First-principles data

| compound | space group | system | expt. | functional | calculated minimum direct energy gap [eV] |
|---|---|---|---|---|---|
| α-boron | No. 166 | - | B (amorphous): smallest direct gap = 1.38 eV (film, from spectral dependence of imaginary permittivity, optical constants) | PBE0@PBE | 2.932 |
| Fe2P-type barium chloride | - | - | - | PBE0@PBE | 6.621 |
| 2H-tungsten diselenide | - | -4.5% biaxial strain parallel to (0001), zero out-of-plane strain | WSe2 (P63/mmc): smallest direct gap = 1.69 eV (as the energy of the A exciton, extrapolated to 0 K, by reflectance contrast spectroscopy, on a flake 20 nm thick) | HSE03 | 1.801 |
| wurtzite gallium nitride | - | - | band gap = 3.39 eV (2H, 300 K) | r2SCANh | 3.071 |
| ordered Hf0.4Zr0.6S2 | - | sheet, biaxial in-plane strain ε = -1.2% | - | HSE06@PBE | 2.094 |
| Mg2ZnO3 | No. 71 | (001)-plane biaxial strain: +3% | - | PBE0@PBE | 5.399 |
| ordered Ga1.5Al0.5O3 | No. 146 | - | Ga1.5Al0.5O3 (alloy, monoclinic beta, C2/m): band gap = 5.15 eV (film, XPS energy loss onset) | HSEsol | 4.858 |
| PbGe2SiO8 | No. 65 | using the SnGe2SiO8 cell parameters | - | HSE06@PBE | 3.048 |